Calculated properties

With r2SCAN, we obtain for GaAs (#194) a bulk elastic modulus of 79 GPa. In the lab, GaAs (cubic, F-43m) shows a bulk modulus of 75 GPa.

Calculations on normal spinel Mg2TiO4 (Fd-3m) with PET-OMat-S (machine-learned potential) yield a bulk elastic modulus of 148 GPa. Experiment gives it a bulk modulus of 152 GPa (cubic inverse spinel, ultrasonic measurements).